First-principles data

With PET-OMat-S (machine-learned potential), we obtain for Li4CaMgSi2 [R3m] a polycrystalline shear modulus in the Voigt-Reuss-Hill approximation of 20.88 GPa, a VRH Young's modulus of 51.18 GPa, an elastic constant C11 of 83.57 GPa, an elastic constant C12 of 14.23 GPa, an elastic constant C13 of 19.10 GPa and an elastic constant C33 of 32.42 GPa.

Calculations on RhCo [P63/mmc] with MACE-MPA-0 (machine-learned potential) yield a polycrystalline shear modulus in the Voigt-Reuss-Hill approximation of 114.4 GPa, a VRH Young's modulus of 293.1 GPa, an elastic constant C11 of 413.8 GPa, an elastic constant C12 of 168.2 GPa, an elastic constant C13 of 115.0 GPa and an elastic constant C33 of 391.5 GPa.

With PET-MAD-S 1.6+D3(BJ) (machine-learned potential), we obtain for ordered In0.5Al0.125Ga0.375Sb [I-4m2] a polycrystalline shear modulus in the Voigt-Reuss-Hill approximation of 23.46 GPa, a VRH Young's modulus of 60.26 GPa, a frequency of the highest optical mode at Γ in the computed cell of 304.6 cm-1, a ΔE_mix vs. P-4m2 InAlSb2 and P-4m2 InGaSb2 of 0.768 meV atom⁻¹, a ν (Hill average) of 0.284 and an empirically estimated Vickers hardness of 3.543 GPa.

Calculations on InAlBN3 [Cm] with MACE-MPA-0 (machine-learned potential) yield a polycrystalline shear modulus in the Voigt-Reuss-Hill approximation of 58.18 GPa and a VRH Young's modulus of 153.9 GPa.

Calculations on SnSiGe2O8 [P2] with SevenNet-l3i5 (machine-learned potential) yield a polycrystalline shear modulus in the Voigt-Reuss-Hill approximation of 110.5 GPa, a VRH Young's modulus of 282.3 GPa, a frequency of the highest optical mode at Γ in the computed cell of 772.9 cm-1, a ΔE_mix vs. P2 SnGe3O8 and P2 SnSi3O8 of -8.684 meV atom⁻¹, a ν (Hill average) of 0.277 and a longitudinal acoustic velocity (polycrystalline average) of 7.753 km/s.

With Stillinger-Weber (force field), we obtain for ordered Cd0.75Zn0.25Te0.75S0.25 [R3m] a polycrystalline shear modulus in the Voigt-Reuss-Hill approximation of 22.88 GPa, a VRH Young's modulus of 59.50 GPa, a frequency of the highest optical mode at Γ in the computed cell of 382.2 cm-1, a ΔE_mix vs. P-43m Cd3ZnTe4 and P-43m Cd3ZnS4 of 23.70 meV atom⁻¹, a ν (Hill average) of 0.300 and a longitudinal acoustic velocity (polycrystalline average) of 3.767 km/s.

With SevenNet-0 (machine-learned potential), we obtain for Cs2Ni2PdSe4 [C2/m] a polycrystalline shear modulus in the Voigt-Reuss-Hill approximation of 5.83 GPa, a VRH Young's modulus of 15.66 GPa, a frequency of the highest optical mode at Γ in the computed cell of 253.7 cm-1, a ΔE_mix vs. Fmmm Cs2Ni3Se4 and Fmmm Cs2Pd3Se4 of 2.734 meV atom⁻¹, a ν (Hill average) of 0.344 and a longitudinal acoustic velocity (polycrystalline average) of 2.168 km/s.

Calculations on ordered GaP0.4As0.4Sb0.2 [R3m] with DFT-PBE yield a polycrystalline shear modulus in the Voigt-Reuss-Hill approximation of 15.88 GPa, a VRH Young's modulus of 43.83 GPa, an elastic constant C11 of 85.88 GPa, an elastic constant C12 of 67.57 GPa, an elastic constant C13 of 27.54 GPa and an elastic constant C33 of 130.7 GPa.

Calculations on PdNi3 [Pmmm] with MACE-MPA-0 (machine-learned potential) yield a polycrystalline shear modulus in the Voigt-Reuss-Hill approximation of 77.33 GPa, a VRH Young's modulus of 204.1 GPa, a ν (Hill average) of 0.320, a longitudinal acoustic velocity (polycrystalline average) of 5.497 km/s, a transverse acoustic velocity vT in polycrystalline form of 2.829 km/s and an elastic-constant Debye temperature TD of 410.4 K.

With DFT-r2SCAN, we obtain for ordered Ta0.5Nb0.5N [Pc] a polycrystalline shear modulus in the Voigt-Reuss-Hill approximation of 257.4 GPa, a VRH Young's modulus of 618.3 GPa, a frequency of the highest optical mode at Γ in the computed cell of 599.0 cm-1, a ΔE_mix vs. I41md NbN and I41md TaN of -2.454 meV atom⁻¹, a ν (Hill average) of 0.201 and a longitudinal acoustic velocity (polycrystalline average) of 7.708 km/s.

With DFT-r2SCAN, we obtain for ordered Sc0.5Al0.5N [P4/mmm] a polycrystalline shear modulus in the Voigt-Reuss-Hill approximation of 183.9 GPa, a VRH Young's modulus of 436.4 GPa, a ΔE_mix vs. Fm-3m ScN and Fm-3m AlN of 221.2 meV atom⁻¹, a ν (Hill average) of 0.186, a longitudinal acoustic velocity (polycrystalline average) of 10.75 km/s and a transverse acoustic velocity vT in polycrystalline form of 6.675 km/s.

Calculations on Ta2WMo [C2/m] with MACE-MPA-0 (machine-learned potential) yield a polycrystalline shear modulus in the Voigt-Reuss-Hill approximation of 89.58 GPa, a VRH Young's modulus of 242.6 GPa and a ν (Hill average) of 0.354.

With SevenNet-0 (machine-learned potential), we obtain for InAl2GaO6 [Cm] a polycrystalline shear modulus in the Voigt-Reuss-Hill approximation of 62.12 GPa, a VRH Young's modulus of 163.4 GPa, a frequency of the highest optical mode at Γ in the computed cell of 767.9 cm-1, a ΔE_mix vs. Cm InGa3O6 and Cm InAl3O6 of -5.347 meV atom⁻¹, a ν (Hill average) of 0.315 and a longitudinal acoustic velocity (polycrystalline average) of 6.847 km/s.

Calculations on ordered In0.25Ga0.75Se [Cm] with PET-OMat-S+D3(BJ) (machine-learned potential) yield a polycrystalline shear modulus in the Voigt-Reuss-Hill approximation of 17.56 GPa, a VRH Young's modulus of 44.19 GPa and a ν (Hill average) of 0.258.

With DFT-r2SCAN, we obtain for InP a polycrystalline shear modulus in the Voigt-Reuss-Hill approximation of 34.70 GPa, a VRH Young's modulus of 89.04 GPa, an elastic constant C11 of 98.29 GPa, an elastic constant C12 of 53.38 GPa, an elastic constant C44 of 46.46 GPa and a ν (Hill average) of 0.283. In experiments on InP (F-43m), the shear modulus is 36.5 GPa (zincblende, isotropic polycrystal average), the Young's modulus is 86 GPa, the C11 is 101.1 GPa, the C12 is 56.1 GPa, the C44 is 46 GPa (single crystal, 298 K) and the Poisson's ratio is 0.36.

With PET-OMat-S (machine-learned potential), we obtain for ordered Ga0.5Al0.5As0.5Sb0.5 [Pmm2] a polycrystalline shear modulus in the Voigt-Reuss-Hill approximation of 33.08 GPa and a VRH Young's modulus of 82.23 GPa.